{"formula": "2H-SiC", "sg": "P63mc", "case": "-0.5% uniaxial strain along [11-20]", "xc": "DFT-r2SCAN", "cell volume per atom [Å³/atom]": 10.3, "measured": "unstrained SiC (P63mc): volume 10.34 Å³/atom (diffraction)"}
{"formula": "Sc2HfN", "sg": "Immm", "case": "-2.4% biaxial strain in the (001) plane", "xc": "DFT-PBEsol", "remark": "without LO-TO splitting", "highest optical phonon frequency at Γ [cm^-1]": 576}
{"formula": "CaMnAs", "sg": "P4/nmm, no. 129", "xc": "rVV10", "theoretical density [g/cm³]": 4.875, "average distance from each atom to its closest neighbor [angstrom]": 2.658, "a-axis lattice constant [angstrom]": 3.961, "length of lattice vector c [angstrom]": 7.380, "⟨dNN⟩ (Ca site, 12-fold coordination) [angstrom]": 3.247}
{"formula": "InBiO4", "sg": "Cmmm, no. 65", "case": "-0.75% biaxial strain in the (001) plane", "xc": "DFT (LDA)", "cell volume per atom [Å³/atom]": 13.0}
{"formula": "Li2SrCaAs2", "sg": "P-3m1, no. 164", "xc": "PET-MAD-S 1.6 (machine-learned potential)", "enthalpy of formation [eV per atom]": -1.22}
{"formula": "AuAg2Sn", "sg": "P4/mmm, no. 123", "xc": "DFT-r2SCAN", "cell volume per atom [Å³/atom]": 18.9}
{"formula": "Ga5AlAs2Sb4", "sg": "P3m1, no. 156", "xc": "DFT-HSE06", "enthalpy of formation [eV per atom]": -0.29}
{"formula": "sodium ozonide (NaO3)", "sg": "P21, no. 4", "case": "+0.5% uniaxial strain along [001]", "xc": "vdW-DF-C09", "cell volume per atom [Å³/atom]": 13.1, "measured": "unstrained NaO3 (Imm2): volume 13.33 Å³/atom (diffraction)"}
{"formula": "K2SnCd2Te4", "sg": "C2/m, no. 12", "xc": "DFT-HSE06", "calculated band gap [eV]": 1.48}
{"formula": "V2Fe", "sg": "P-3m1, no. 164", "case": "at 2.5 GPa", "xc": "r²SCAN-L", "density of states N(E) averaged over approximately EF ± 0.2 eV [states/eV per atom]": 0.524}
{"formula": "InGa5NPAs4", "sg": "Pmm2", "xc": "DFT-HSE06", "calculated min. direct gap [eV]": 0.562, "mh* (harmonic average over directions) [m_0]": 0.265}
{"formula": "HgMg3S3Se", "sg": "R3m, no. 160", "xc": "r²SCAN+D3(BJ)", "enthalpy of formation [eV per atom]": -1.29}
{"formula": "HfZrPt2S6Se2", "sg": "Cm", "xc": "BEEF-vdW", "enthalpy of formation [eV per atom]": -0.99}
{"formula": "AgAl2O3Br", "sg": "Cm", "case": "on the lattice of AgAl2O3I", "xc": "DFT-PBEsol", "calculated min. direct gap [eV]": 0.853}
{"formula": "BaCaZnSn", "sg": "F-43m, no. 216", "xc": "DFT-PBEsol", "cell volume per atom [Å³/atom]": 30.2}
{"formula": "AlB2-type magnesium diboride", "case": "+4.5% shear strain between [1-100] and [11-20]", "xc": "DFT-HSE06", "calculated band gap [eV]": 0.00, "measured": "unstrained MgB2 (P6/mmm): band gap 0 eV (a metal, no gap)"}